Calculated properties

Calculations on gold (+4.5% biaxial strain parallel to (001)) with SevenNet-0 (machine-learned potential) yield a strain energy of 7.640 meV atom⁻¹ and an avg. in-plane stress (+ = tension) of 1.460 GPa.
With GGA-PBE, we obtain for Cr₃Nb₂Hf₃N₈ (#6) a density of states within about 0.4 eV of the Fermi energy of 0.306 states/eV per atom, a spin polarisation in the vicinity of the Fermi level of -15.07 % and a largest local magnetic moment (spin contribution) of 2.358 Bohr magnetons.
Calculations on In4AlSbPAs5 (Cm) with GGA-PBEsol yield a density ρ of 5.112 g/cm^3, a ⟨dNN⟩ of 2.554 angstrom, a unit cell dimension a of 19.12 angstrom, a b-axis lattice constant of 4.217 angstrom, a length of lattice vector c of 8.566 angstrom and a β angle of the conventional unit cell of 107.5 °.
With LAK, we obtain for TiSi₂GeO₈ (#2) (under an applied pressure of 12 GPa) a cell volume per atom of 8.6 Å³/atom.
Calculations on Ru₅W₂Ta₃ (#10) ((001) biaxial strain, ε∥ = +2%, ε⊥ = 0) with GGA-PBEsol yield a computed band gap of 0.00 eV.
With MACE-MPA-0 (machine-learned potential), we obtain for Cu₄BN₂Cl (#123) a compression modulus of 73 GPa.
Experiment gives SiO2 (P3221) a volume of 12.56 Å³/atom (diffraction). With GGA-PBEsol, we obtain for silicon(IV) oxide (#141) a cell volume per atom of 8.7 Å³/atom.
Calculations on HfZr2N3 (C2/m) (+6.75% shear strain between [100] and [010]) with PET-OMat-S (machine-learned potential) yield a strain energy of 22.95 meV atom⁻¹ and a shear component of the stress tensor of 9.322 GPa.
With GGA-PBEsol, we obtain for Ir3Ag3Sb2 (P4mm) a density ρ of 14.00 g/cm^3, a ⟨dNN⟩ of 2.781 angstrom, a unit cell dimension a of 4.058 angstrom, a length of lattice vector c of 8.235 angstrom and an average Ir-site bond length (first coordination sphere) of 2.808 angstrom.
Calculations on SnCo (#221) with GGA-PBEsol yield a C12 of 130.8 GPa, a C44 of 24.88 GPa, a largest local magnetic moment (spin contribution) of 0.624 Bohr magnetons, a ν_VRH of 0.439, a longitudinal sound velocity vl (polycrystalline) of 4.042 km s⁻¹ and a transverse wave speed cT in a polycrystalline solid of 1.335 km s⁻¹.
Calculations on Ge₂ZrTiO₆ (#123) (under an applied pressure of 4 GPa) with LDA yield a computed band gap of 1.13 eV.
Calculations on an atomically thin sheet of MoSTe (uniaxial strain εxx = +1%, x ∥ shortest lattice vector) with LDA (VWN) yield an average electron effective mass of 0.65 m0.
With GGA-PBE, we obtain for Cd₃SeTe₂ (#44) an E_form of -0.51 eV atom⁻¹.
Calculations on Fe3Co2Ni (P4/mmm) (+3% uniaxial strain along [001], other dimensions held) with LDA (remark: doubtful: the average over energy may be far from the value at the Fermi level itself, and can even change the other way) yield a density of states within about 0.2 eV of the Fermi energy of 1.192 states/eV per atom and a spin polarisation in the vicinity of the Fermi level of -75.09 %.
In experiments on MgSiP2 (I-42d), the band gap is 2.34 eV (chalcopyrite, UV-vis-NIR transmittance). With GW (G₀W₀@PBE), we obtain for chalcopyrite magnesium silicon diphosphide (#122) a computed band gap of 2.04 eV.
With GGA-PBEsol, we obtain for lanthanum scandium oxide (#156) (remark: doubtful: the cell is unstable against strain in DFT) a C11 of 201.9 GPa, a C12 of 157.4 GPa, a C13 of 83.59 GPa, a C33 of 142.2 GPa and a C44 of 66.85 GPa.
With GGA-PBE, we obtain for barium aluminum tantalate (#123) ([100], [001] shear strain component = +1.8%) a strain energy of 1.569 meV atom⁻¹ and a shear component of the stress tensor of 2.127 GPa.
Calculations on NiNa₂Cl₄ (#141) ((001) biaxial strain, ε∥ = +4.5%, ε⊥ = 0) with GGA-PBEsol (remark: doubtful) yield a spin polarisation in the vicinity of the Fermi level of -99.79 %.
With rSCAN, we obtain for a sheet of WMoS4 an electron affinity of 4.33 eV.
Calculations on TaBiBa₂O₆ (#148) (-2% biaxial strain parallel to (0001)) with GGA-PBEsol yield an average electron effective mass of 0.47 m0.
With PBE+U, we obtain for NiCoSrBaO₅ (#47) a cell volume per atom of 13.0 Å³/atom.
With GGA-PBE, we obtain for Zn₃Ge₂ (#127) (under an applied pressure of 12 GPa) a unit cell dimension a of 6.519 angstrom, a length of lattice vector c of 3.707 angstrom, a density ρ of 7.197 g/cm^3, a ⟨dNN⟩ of 2.539 angstrom, a minimum distance from Zn to its nearest neighbors of 2.531 angstrom and a maximum first-shell Zn–neighbour separation r_max of 2.741 angstrom.
Calculations on an atomically thin sheet of GeSSe with PBE+SOC yield a density of states within about 0.2 eV of the Fermi energy of 0.142 states/eV per atom.
With HSE06@PBE, we obtain for Zn4S3Se (P3m1) (+1.2% shear strain between [0001] and [1-100]) a computed band gap of 2.47 eV.